Crystal & Symmetry & observed & Functional & Calculated band gap [eV] \\
\hline
CsK$_2$O$_4$Rb & #164 & - & HSE06 & 3.31 \\
Ti$_3$W$_2$Zn & #164 & - & r2SCAN & 0.00 \\
ScTeI & F-43m & - & G0W0 with spin-orbit coupling & 2.08 \\
IInS$_4$Sb$_2$ & #12 & - & HSE06 & 1.43 \\
BaMn$_2$Sb$_2$ & #164 & BaMn2Sb2 (tetragonal ThCr2Si2-type, I4/mmm): band gap = 0.41 eV (four-probe electrical resistivity) & HSE06 & 0.80 \\
Ba$_2$O$_6$PbW & #148 & - & r2SCAN & 2.31 \\
MgScAlO4 & R3m & - & GW (G0W0@r2SCAN) & 7.08 \\
B$_3$C$_2$CaY & #38 & - & PBEsol & 0.00 \\